{"compound": "NaBa2PuO6", "space_group": "P21/c", "method": "r2SCAN meta-GGA", "mean atomic volume [Å³ per atom]": 15.7}
{"compound": "Heusler Co₂FeGe", "space_group": "Fm3̄m", "method": "PBE with spin-orbit coupling", "magnetostriction constant λ_100 (PBE) [ppm]": 19, "magnetostriction constant λ_111 (PBE) [ppm]": 46, "polycrystalline magnetostriction in PBE [ppm]": 35}
{"compound": "Ba₂CdSb₂ (barium cadmium antimonide)", "space_group": "Cmc2₁", "method": "HSE06 hybrid DFT", "formation energy per atom [eV/atom]": -1.04}
{"compound": "MnBeB (manganese beryllium boride)", "space_group": "Cmcm", "method": "r2SCAN meta-GGA", "net magnetization [μB/atom]": 0.00}
{"compound": "PuSnAsP", "space_group": "P4/nmm", "method": "DFT (PBE)", "net magnetization [μB/atom]": 1.24}
{"compound": "Cs3Rb(O2)2", "space_group": "C2", "method": "r2SCAN meta-GGA", "theoretical band gap [eV]": 2.33}
{"compound": "tetragonal perovskite BTO", "observed": "smallest direct gap = 3.05 eV (298 K, optical absorption)", "method": "HSE06 hybrid DFT", "theoretical Eg^dir [eV]": 3.79}
{"compound": "La₃Mn₂Sb₃O₁₄", "space_group": "R3̄m", "method": "r2SCAN+U", "max. atomic moment [Bohr magnetons]": 4.28, "μ0M [T]": 0.00, "energy by which FM order is favored over the best competing order [meV per magnetic atom]": -1}
{"compound": "BaCu2Se2", "space_group": "I4/mmm", "observed": "BaCu2Se2 (Pnma): band gap = 1.8 eV (powder, 295 K, diffuse reflectance)", "method": "HSE06 hybrid DFT", "theoretical band gap [eV]": 1.19}
{"compound": "MnPtSi (manganese platinum silicide)", "space_group": "Pnma", "method": "r2SCAN meta-GGA", "mean atomic volume [Å³ per atom]": 14.5}
{"compound": "AgLuF₄ (silver lutetium fluoride)", "space_group": "I4₁/amd", "method": "r2SCAN+rVV10", "mass per unit volume [g cm⁻³]": 7.38, "cohesive energy (E_coh) [eV/atom]": 5.18}
{"compound": "rhombohedral LAO", "observed": "electronic permittivity = 4.51 (perovskite, single crystal, FTIR reflectivity with factorized TO-LO fit)", "method": "HSE06 hybrid DFT", "high-frequency dielectric constant": 4.17, "lowest zone-centre optical mode frequency [cm-1]": 45, "frequency of the highest optical mode at the Γ point (LO–TO splitting included) [cm-1]": 770}
{"compound": "NaBi(SeO4)2", "space_group": "C2/m", "method": "HSE06 hybrid DFT", "formation energy per atom [eV/atom]": -0.98}
{"compound": "Ag3HgVO4", "space_group": "P1", "method": "r2SCAN meta-GGA", "net magnetization [μB/atom]": 0.00}
{"compound": "Tl2CuScBr6", "space_group": "Fm-3m", "method": "r2SCAN+rVV10", "formation energy per atom [eV/atom]": -1.19}
{"compound": "Cs2Co2O5", "space_group": "R3m", "method": "r2SCAN+U", "mean atomic volume [Å³ per atom]": 21.3}
{"compound": "K2PdSb2", "space_group": "Cmcm", "method": "r2SCAN meta-GGA", "mean atomic volume [Å³ per atom]": 31.4}
{"compound": "LaPtAs (lanthanum platinum arsenide)", "space_group": "I4₁md", "method": "r2SCAN+rVV10", "formation energy per atom [eV/atom]": -1.44}
{"compound": "NiTa2S6", "space_group": "C2/m", "method": "HSE06 hybrid DFT", "theoretical Eg^dir [eV]": 0.81}
{"compound": "NaCu4S3", "space_group": "R-3m", "method": "r2SCAN meta-GGA", "formation energy per atom [eV/atom]": -0.48}
{"compound": "6H-rubidium manganese trichloride", "observed": "RbMnCl3 (phase not stated): ordered moment = 4.2 μB (for Mn, 4.2 K, from (102) magnetic line, neutron diffraction)", "method": "r2SCAN+U+rVV10", "max. atomic moment [Bohr magnetons]": 4.44, "μ0M [T]": 0.00, "energy by which FM order is favored over the best competing order [meV per magnetic atom]": -38}
{"compound": "Cs3PdAuO4", "space_group": "P-1", "method": "a learned potential, on a structure that the potential relaxed and DFT didn't", "equilibrium volume V0 from ML force field relaxation only (no DFT relaxation) [Å³ per atom]": 26.32, "energy of formation ΔEf from a machine-learned interatomic potential at the geometry optimized with that potential rather than DFT [eV/atom]": -1.007, "machine-learned force field energy above the hull of competing phases (MLFF-optimised geometry, not optimised by DFT) [meV atom⁻¹]": 41}
{"compound": "1:2 ordered perovskite barium zinc tantalate", "method": "r2SCAN meta-GGA", "formation energy per atom [eV/atom]": -3.11}
{"compound": "TlMnO(PO₄)", "space_group": "Pnma", "method": "r2SCAN+U", "mass per unit volume [g cm⁻³]": 5.59, "E_hull (compound itself excluded from the hull) [meV atom⁻¹]": 72}